{"formula": "Na₃BO₃", "sg": "No. 59", "xc": "r²SCAN", "total magnetic moment per atom [μB/atom]": 0.00}
{"formula": "KScF4", "sg": "P4/mmm", "xc": "r²SCAN", "cell volume per atom [Å^3/atom]": 17.8, "observed": "KScF4 (C2/m): volume 16.71 Å³/atom (293 K, diffraction)"}
{"formula": "LiTlCl₂", "sg": "No. 140", "xc": "r2SCAN+rVV10", "total magnetic moment per atom [μB/atom]": 0.00}
{"formula": "LiBeAs", "sg": "P4/nmm", "xc": "r2SCAN+rVV10", "crystal density [g/cm^3]": 3.52, "energy relative to the most stable decomposition products [meV/atom]": -122, "cohesive energy of the solid [eV/atom]": 3.43, "observed": "density 3.41 g/cm³ (ZrSiS type, single crystal)"}
{"formula": "BaFe₂O₂S₂", "sg": "No. 12", "xc": "HSE06", "calculated E_g (direct) [eV]": 3.01}
{"formula": "La₃O₄", "sg": "No. 164", "xc": "PBEsol", "cell volume per atom [Å^3/atom]": 17.9}
{"formula": "SrCdSbF", "sg": "P4/nmm", "xc": "DD-r2SCANH with spin-orbit coupling", "difference between the lowest direct and fundamental band gaps (E_dir − E_g) in DD-r2SCANH [eV]": 0.00}
{"formula": "Li2Mn2AlP3", "sg": "Imm2", "xc": "r2SCAN+rVV10", "largest atomic magnetic moment [μB]": 3.70, "saturation magnetic polarisation J_s [T]": 0.00, "ferromagnetic stabilization energy relative to the lowest competing magnetic order [meV per magnetic atom]": -537}
{"formula": "CuMn7O12", "sg": "P1", "xc": "r²SCAN", "largest atomic magnetic moment [μB]": 3.89, "saturation magnetic polarisation J_s [T]": 0.24, "absolute DOS spin polarization at E_F [%]": 100, "ferromagnetic stabilization energy relative to the lowest competing magnetic order [meV per magnetic atom]": -47}
{"formula": "Co₄AlP₃", "sg": "No. 7", "xc": "r²SCAN", "total magnetic moment per atom [μB/atom]": 0.00}
{"formula": "Zr₂CuSb₃", "sg": "No. 115", "xc": "r²SCAN", "crystal density [g/cm^3]": 7.63, "energy relative to the most stable decomposition products [meV/atom]": 65, "cohesive energy of the solid [eV/atom]": 4.35, "total density of states (TDOS) at E_F [per eV per atom]": 0.45}
{"formula": "HfTa₂W₂C₅", "sg": "No. 166", "case": "non-spin-polarized", "xc": "r²SCAN", "formation enthalpy [eV/atom]": -0.39}
{"formula": "monoclinic MnSb2S4", "sg": "C2/m", "xc": "r²SCAN", "largest atomic magnetic moment [μB]": 4.34, "saturation magnetic polarisation J_s [T]": 0.00, "ferromagnetic stabilization energy relative to the lowest competing magnetic order [meV per magnetic atom]": -12}
{"formula": "Rb₂HfF₆", "sg": "No. 63", "xc": "r²SCAN", "total magnetic moment per atom [μB/atom]": 0.00}
{"formula": "Ti₂VH₆", "sg": "No. 139", "xc": "r²SCAN", "crystal density [g/cm^3]": 4.08, "energy relative to the most stable decomposition products [meV/atom]": 5, "cohesive energy of the solid [eV/atom]": 3.57, "total density of states (TDOS) at E_F [per eV per atom]": 0.33}
{"formula": "LiMnI₃", "sg": "No. 182", "xc": "r2SCAN+U+rVV10", "crystal density [g/cm^3]": 4.87, "energy relative to the most stable decomposition products [meV/atom]": 56}
{"formula": "ZnMnO₂", "sg": "No. 33", "xc": "a study of an altermagnet's splitting in HSE06 (with r2SCAN+U's k-mesh correction)", "remark": "from a coarse k-mesh", "HSE06 mean altermagnetic band splitting [eV]": 0.014}
{"formula": "Cs₂SeO₃", "sg": "No. 62", "xc": "r²SCAN", "formation enthalpy [eV/atom]": -1.59}
{"formula": "LuFe₂Ge₂", "sg": "No. 139", "xc": "r²SCAN", "cell volume per atom [Å^3/atom]": 16.1}
{"formula": "PtAu2In4Al2", "sg": "P-3m1", "xc": "r²SCAN", "crystal density [g/cm^3]": 9.53, "energy relative to the most stable decomposition products [meV/atom]": 68, "cohesive energy of the solid [eV/atom]": 3.72, "total density of states (TDOS) at E_F [per eV per atom]": 0.31}
{"formula": "CuAlP₂Se₆", "sg": "No. 146", "xc": "r2SCAN+rVV10", "crystal density [g/cm^3]": 4.52, "energy relative to the most stable decomposition products [meV/atom]": -18, "cohesive energy of the solid [eV/atom]": 3.48}
{"formula": "Se", "sg": "No. 229", "xc": "PBE", "total magnetic moment per atom [μB/atom]": 0.00}
{"formula": "FeSbS", "sg": "No. 14", "xc": "r²SCAN", "crystal density [g/cm^3]": 7.06, "energy relative to the most stable decomposition products [meV/atom]": 114, "cohesive energy of the solid [eV/atom]": 3.64, "observed": "density 6.72 g/cm³ (gudmundite, mineral, specific gravity)"}
{"formula": "AgCo₃CrSe₅", "sg": "No. 160", "xc": "r²SCAN", "cell volume per atom [Å^3/atom]": 21.3}